When Ca2SiB2O7 (P-421m) is measured, the volume is 10.19 Å³/atom (diffraction). r²SCAN predicts that okayamalite (Ca$_{2}$SiB$_{2}$O$_{7}$) has an average volume per atom of 10.1 A^3/atom. r²SCAN gives KPN2 [I-42d] an average volume per atom of 12.4 A^3/atom. r²SCAN predicts that Ca$_{2}$BaO$_{3}$ [P$\bar{3}$m1] has an average volume per atom of 16.0 A^3/atom. r²SCAN predicts that Cs$_{2}$B$_{12}$I$_{12}$ [R$\bar{3}$] has an average volume per atom of 32.2 A^3/atom.